Computed values

BiSeI [P63mc, #186]; rVV10; V/N 35.4 A^3/atom [experiment: BiSeI (Pnma): volume 32.34 Å³/atom (293 K, diffraction)]
Al4NP2As [Pm, #6], in the unit cell of Ga4NP2As; DFT-HSE06; computed lowest direct band-gap energy E_dir 0.484 eV
Ta2NbCN2 [Ama2]; DFT (LDA) (remark: doubtful: it includes the strain energy of another functional's geometry); formation energy from the elements -1.29 eV per atom
Ag2HgSiTe2Se2 [Pc, #7]; r2SCANh+SOC; V/N 28.3 A^3/atom
SiO2 [Ibam, #72], under biaxial strain of -3.6% in the (010) plane; DFT-HSE06; computed band gap 7.74 eV [experiment: unstrained SiO2 (phase not stated): band gap 8.95 eV]
Cd5ZnSe3STe2 [Cm, #8]; PET-MAD-S 1.6+D3(BJ) (machine-learned potential); formation energy from the elements -0.69 eV per atom
K2SrSiO4 [I-42m, #121]; DFT-HSE06; computed lowest direct band-gap energy E_dir 5.099 eV
PtAu2Zn [P4mm, #99]; r2SCAN-L; average DOS within approximately ±0.2 eV of the Fermi level 0.291 states/eV per atom; mean Fermi velocity ⟨vF⟩ 10.04 10⁵ m/s